Calculated properties

According to DFT-PBEsol, rhombohedral Hg5SSe2Te2 in #160 has a cell volume per atom of 30.3 A^3/atom. At the PBE+D3 level, a sheet of InTe in R3m (2 layers) (remark: doubtful) shows a me* of 0.12 mₑ. According to DFT-PBEsol, ZnCd3Se2S2 in Pm has a formation enthalpy of -0.60 eV atom⁻¹. At the DFT-r2SCAN level, rhombohedral Bi2LaFeO6 in #146 (remark: doubtful) shows a me* of 4.34 mₑ. According to DFT-PBE, tetragonal CaWO4 (001) (11.5 Å thin film) has a calculated Eg (direct) of 3.933 eV. According to DFT (LDA), rhombohedral HgZnSeTe (11-20) in #160 (8.6 Å thin film) has a VBM depth below vacuum of 5.54 eV. At the DFT-PBEsol level, the (11-20) surface of SrLa in P-6m2 (9.6 Å film) shows a DOS within ~0.2 eV of EF of 1.856 states/eV per atom. According to DFT-PBE, rhombohedral CdSnP2 (11-20) in #160 (8.5 Å thin film) has an E_vac − E_CBM of 4.56 eV. As measured, CdSnP2 (chalcopyrite, I-42d) has an electron affinity of 4.41 eV. According to DFT-PBE, the neutral Te vacancy in a sheet of MoSeTe (36 atoms per supercell) (remark: doubtful) has an E_vac − E_CBM of 4.52 eV. According to r2SCAN+D3(BJ), monoclinic MoReS4 in #12 has a DOS within ~0.4 eV of EF of 0.426 states/eV per atom. According to PBE+D3(BJ), a Hg-for-Ga substitution in rhombohedral InGaZnO4 in #160 (1 of 4 replaced) has a calculated largest energy gap near the Fermi level of 0.614 eV and a calculated HOMO-LUMO energy gap ΔEHL of 0.000 eV. As measured, undoped InGaZnO4 (phase not stated) has a band gap of 3.4 eV. According to DFT-PBE, monoclinic ordered Mg0.75Cd0.25O (010) in #12 (6.2 Å thin film) has an average nearest-neighbor distance of 2.032 Å, a slab thickness between the outermost nuclei of 4.775 Å and a min. internuclear distance of 1.970 Å. According to HSE06@PBE, an atomically thin sheet of 4H-CdI2 (thickness 1 layer) has a calculated band gap of 3.29 eV. In experiments on bulk CdI2 (P63mc), the band gap is 3.47 eV (an indirect gap, at an unstated temperature, from the absorption edge). At the DFT-PBEsol level, tetragonal PtCu2 (100) in #139 (4.1 Å thin film) shows an average nearest-neighbor distance of 2.481 Å, a slab thickness between the outermost nuclei of 3.304 Å and a min. internuclear distance of 2.414 Å. According to MACE-MPA-0 (machine-learned potential), monoclinic YSc5N6 in #12 has a formation enthalpy of -1.89 eV atom⁻¹. According to MACE-MPA-0 (machine-learned potential), the neutral N vacancy (site 2 of 2) in trigonal Ga2NAs in #156 (32-atom cell, chemical potentials of the pure elements) has an energy of formation of 1.72 eV. At the DFT-PBE level, the neutral Ga vacancy in tetragonal In2GaAlP4 in #111 (32 atoms per supercell) (remark: doubtful: the moment doesn't fit the electron count, so bands are partly filled on this k-mesh) shows a net spin magnetisation per cell of 1.889 μB and a maximum spin magnetic moment on a single atom of 0.156 μB. According to DFT-PBE, Ge substituting for Al (site 2 of 2) in D022 TiAl3 in I4/mmm (1 in 27) has a DOS within ~0.4 eV of EF of 0.409 states/eV per atom. At the DFT-PBEsol level, the (11-20) surface of Cd3SSeTe in P3m1 (8.7 Å film) shows a calculated Eg (direct) of 1.378 eV. According to DFT-PBE, a vanadium-for-Nb substitution in orthorhombic Ta2NbSi6 in #21 (1 of 4 replaced) has a unit-cell parameter a of 4.783 Å, a cell length b of 8.310 Å, a c-axis length of 6.585 Å, an average distance from the impurity site to the 10 nearest atoms of 2.661 Å and a per-atom volume change ΔV/V0 of -0.968 %. At the DFT-PBE level, rhombohedral LiBiO3 (11-20) in #167 (8.2 Å thin film) shows a VBM depth below vacuum of 7.20 eV. According to DFT-PBEsol, orthorhombic TiTaAl4 (010) in #38 (5.8 Å thin film) has an average nearest-neighbor distance of 2.740 Å, a slab thickness between the outermost nuclei of 4.114 Å and a min. internuclear distance of 2.678 Å. According to PBE+D3(BJ), a neutral Sb vacancy (site 1 of 3) in BiSb3Se3Te3 in Cm (30-atom cell) (remark: doubtful) has a net spin magnetisation per cell of 0.014 μB and a maximum spin magnetic moment on a single atom of 0.001 μB. At the DFT (LDA) level, a neutral P vacancy (next to 1 Cu and 3 Zn) in YCuZnP2 in P3m1 (30-atom cell, from the pure elements) (remark: doubtful: it includes the strain energy of another functional's geometry) shows an energy of formation of 3.06 eV.